First-principles data

sX-LDA run on AlNbO4 (Cmcm, #63) finished: computed minimum direct band gap = 5.133 eV
HSE06 run on Cs5CuAs2 (R-3m) finished: computed minimum direct band gap = 1.889 eV
HSE06 run on TiRuRhAl (F-43m, #216), (110) plane strained biaxially by +2.4% (remark: doubtful) finished: computed minimum direct band gap = 0.218 eV
HSE06 run on CuH2OCl (Pmma) (remark: doubtful: it relaxed to a cell whose proportions differ from the given one's by over 8%) finished: computed minimum direct band gap = 2.792 eV
HSE06 run on Fe2As2N3Br3 (P1, #1) finished: computed minimum direct band gap = 1.028 eV, max. atomic spin moment ms = 3.754 Bohr magnetons
rev-vdW-DF2 run on Ti3PtS8 (R-3m, #166), (0001) plane strained biaxially by +1.5% (remark: doubtful: the gap is so narrow that the bands may be crossed or inverted) finished: computed minimum direct band gap = 0.101 eV
HSE06 run on CsGeN (P4/nmm, #129) finished: computed minimum direct band gap = 3.588 eV, directional harmonic mean hole mass ⟨1/mh*⟩⁻¹ = 2.377 m_e
HSE06 run on Cd2SnPbP3As (P1, #1) finished: computed minimum direct band gap = 0.388 eV
HSE06 run on BeZnHgSe3 (Cm, #8) finished: computed minimum direct band gap = 1.807 eV
HSE06 run on InAlSbAs (R3m, #160) finished: computed minimum direct band gap = 0.210 eV
HSE06 run on LaAlO3 (Imma, #74), fixed LaVO3 cell finished: computed minimum direct band gap = 5.316 eV [lab value: unstrained LaAlO3 (R-3c): band gap 5.6 eV (single crystal, optical measurement)]
HSE06+D3(BJ) run on C22H12S2 (P2_1, #4), external pressure of 6 GPa finished: computed minimum direct band gap = 1.717 eV, directional harmonic mean hole mass ⟨1/mh*⟩⁻¹ = 1.599 m_e